Calculated properties

CdHg2STe2 (space group P3m1), (11-20) surface, 6.8 Å film / PET-MAD-S 1.6 (machine-learned potential) / surface energy: 0.23 J/m²
RuNiSi4 (space group No. 123) / MACE-MPA-0 (machine-learned potential) (remark: doubtful: it relaxed to a cell whose proportions differ from the given one's by over 8%) / lowest optical phonon at the zone centre (negative if imaginary): 93.09 cm⁻¹
MgSiO3 (space group R3c), (11-20) surface, 9.8 Å film / rigid-ion Morse (force field) / surface energy: 1.68 J/m²
calcite CaCO3 (space group R-3c), neutral O vacancy, 40-atom cell, from the pure elements / GGA-PBEsol / formation energy: 4.99 eV
ScAlAs2 (space group No. 166), Sn dopant on an Al site, sublattice concentration 1/7 / LAK (remark: doubtful: it includes the strain energy of another functional's geometry) / substitution energy: 1.46 eV
RuAl2 (space group I4/mmm), (110) surface, 17.8 Å film / GGA-PBEsol / work function: 4.46 eV
MoPt2Si3 (space group No. 26), neutral Mo monovacancy, pure-element reservoirs, 24-atom supercell / optB88-vdW (remark: doubtful: it includes the strain energy of another functional's geometry) / formation energy: 2.04 eV
GeSn2N4 (space group No. 11) / SevenNet-l3i5 (machine-learned potential) / formation energy: 0.17 eV per atom
B20 chromium monosilicide, neutral Cr monovacancy, 32 atoms per supercell / revTPSS / density of states within about 0.4 eV of the Fermi level: 0.895 states/eV per atom
BeZn2F6 (space group No. 21) / GGA-PBEsol (remark: doubtful: the cell and its end members may not have kept one structure) / energy of mixing from BeF2 and ZnF2 in the P6222 structure: 1.840 meV/atom
scheelite-type strontium molybdate / GGA-PBE / calculated smallest direct gap: 3.709 eV
Sc5AlN6 (space group No. 10), Se dopant on a N site (site 3 of 4), sublattice concentration 1/12 / r²SCAN / substitution energy: 3.66 eV
MgZn2O3 (space group P3m1), Y substituting for Mg (site 1 of 2), 1 in 6 / r²SCAN / substitution energy: -0.19 eV
rock-salt niobium carbide(001) surface (space group No. 225), 13.4 Å thin film / r²SCAN / calculated band gap: 0.00 eV [lab value: bulk NbC (Fm-3m): band gap = 0 eV (a metal, no gap)]
WZrSi2(010) surface (space group No. 26), 5.0 Å thin film / GGA-PBE / density of states within about 0.2 eV of the Fermi level: 0.506 states/eV per atom
CoNiGe2(010) surface (space group No. 31), 16.0 Å thin film / r²SCAN / surface energy: 2.39 J/m²
alpha-GeTe (space group R3m), (11-20) surface, 4.2 Å film / r²SCAN / calculated band gap: 0.64 eV [lab value: bulk GeTe (R3m): optical gap = 0.8 eV (crystalline, approximate absorption edge, probably Burstein-shifted above the true gap)]
lanthanum aluminate (space group No. 74), neutral La monovacancy, pure-element reservoirs, 40-atom supercell / GGA-PBEsol / formation energy: 12.46 eV
KSbO3 (space group R-3) / rSCAN / calculated widest gap near the Fermi level: 3.124 eV / calculated gap between filled and empty levels: 3.124 eV
GaAl2As3 (space group No. 44) / GGA-PBE / formation energy: -0.44 eV per atom
Ni2Al5(100) surface (space group No. 12), 4.4 Å thin film / PET-OMat-S (machine-learned potential) / surface energy: 1.10 J/m²
Na2Li4InSb (space group R-3m), (10-10) surface, 5.6 Å film / GGA-PBE / work function: 2.42 eV
MnCoSb4(110) surface (space group No. 10), 5.7 Å thin film / GGA-PBE / net magnetic moment: 0.14 μB per atom
ordered Ga0.75Al0.25As (space group No. 156), neutral As monovacancy (site 4 of 4), pure-element reservoirs, 32-atom supercell / SevenNet-l3i5 (machine-learned potential) / formation energy: 2.55 eV